{"compound": "NiAs-type MgSe", "space_group": "P63/mmc", "system": "(11-20) surface, 11.5 Å film", "method": "BEEF-vdW", "calculated minimum direct energy gap [eV]": 2.189, "experiment": "bulk MgSe (zinc blende, F-43m): band gap 4.05 eV (300 K)"}
{"compound": "Bi2S2Se", "space_group": "R-3m", "method": "PBEsol+D3(BJ)", "calculated minimum direct energy gap [eV]": 0.893}
{"compound": "powellite (calcium molybdate)", "system": "(0 0 1) surface, t_film = 8.5 Å", "method": "hybrid DFT (HSE06)", "calculated minimum direct energy gap [eV]": 4.830, "experiment": "bulk CaMoO4 (I41/a): band gap 3.87 eV (powder, optical band gap)"}
{"compound": "In₂TeSe", "space_group": "P6₃mc", "system": "2D form, layer count 1", "method": "vdW-DF2", "calculated minimum direct energy gap [eV]": 0.828}
{"compound": "zircon-type scandium vanadate", "method": "hybrid DFT (HSE06)", "calculated minimum direct energy gap [eV]": 4.252, "experiment": "optical gap 3.49 eV (77 K, lowest band of the luminescence excitation spectrum)"}
{"compound": "(0 1 0)-oriented Cd₃HgSeTe₃ surface", "space_group": "Cm", "system": "t_film = 6.8 Å", "method": "HISS", "calculated minimum direct energy gap [eV]": 2.225}
{"compound": "MgPbSe2", "space_group": "C2/m", "method": "hybrid DFT (HSE06)", "calculated minimum direct energy gap [eV]": 1.733}
{"compound": "(1 0 0)-oriented Mg₄ZnSe₅ surface", "space_group": "I4̄m2", "system": "t_film = 6.2 Å", "method": "DFT (r2SCAN)", "calculated minimum direct energy gap [eV]": 2.863}
{"compound": "(1 0 0)-oriented Cu₂GaAsSe₄ surface", "space_group": "I4̄2m", "system": "t_film = 14.2 Å", "method": "N12-SX", "calculated minimum direct energy gap [eV]": 0.553}
{"compound": "Cd₅S₂Te₃", "space_group": "Imm2", "method": "HISS", "calculated minimum direct energy gap [eV]": 1.525}
{"compound": "Cs₃Au₂Br", "space_group": "P4/mmm", "method": "hybrid DFT (HSE06)", "calculated minimum direct energy gap [eV]": 2.688}
{"compound": "(1 1 0)-oriented Sr₂RuH₆ surface", "space_group": "Fm3̄m", "system": "t_film = 5.3 Å", "method": "hybrid DFT (HSE06)", "calculated minimum direct energy gap [eV]": 3.158}
{"compound": "Ba2ZnAsSb", "space_group": "P21/m", "method": "DFT (LDA)", "calculated minimum direct energy gap [eV]": 0.281}
{"compound": "InGa₃Al₂N₆", "space_group": "P31m", "method": "DFT-PBEsol", "calculated minimum direct energy gap [eV]": 2.073}
{"compound": "matlockite-type BaFI", "space_group": "P4/nmm", "method": "AM05", "calculated minimum direct energy gap [eV]": 4.227}
{"compound": "Ge4S2SeTe", "space_group": "R3m", "system": "(11-20) surface, 5.9 Å film", "method": "hybrid DFT (HSE06)", "calculated minimum direct energy gap [eV]": 1.462}
{"compound": "(1 1 0)-oriented HgGeSe surface", "space_group": "Pmn2₁", "system": "t_film = 6.6 Å", "method": "HSE12", "calculated minimum direct energy gap [eV]": 1.516}
{"compound": "Al₂Si₂O₇", "system": "(010) slab, around 12 Å in thickness, indices relative to the ordered structure's axes, outermost Al exchanged for In", "method": "DFT-PBEsol", "calculated minimum direct energy gap [eV]": 2.820}
{"compound": "(1 0 0)-oriented Cu₂InAlTe₄ surface", "space_group": "I4̄2m", "system": "t_film = 15.2 Å", "method": "HISS", "calculated minimum direct energy gap [eV]": 1.597}
{"compound": "AcFBrI", "space_group": "R3m", "system": "sheet, 2 layers", "method": "rVV10", "calculated minimum direct energy gap [eV]": 3.331}
{"compound": "copper indium sulfide", "system": "(010) slab, around 8 Å in thickness, indices relative to the ordered structure's axes, outermost S exchanged for O", "method": "HISS", "calculated minimum direct energy gap [eV]": 1.947}
{"compound": "BiAs3S6", "space_group": "P21/m", "method": "N12", "calculated minimum direct energy gap [eV]": 1.096}
{"compound": "(1 0 0)-oriented In₄AlP₂Sb₃ surface", "space_group": "C2", "system": "t_film = 19.5 Å", "method": "HSE12s+SOC", "calculated minimum direct energy gap [eV]": 1.326}
{"compound": "Pb₅S₃Te₂", "space_group": "R3̄m", "method": "HISS", "calculated minimum direct energy gap [eV]": 0.951, "direction-averaged hole mass mh (harmonic mean) [m0]": 0.179}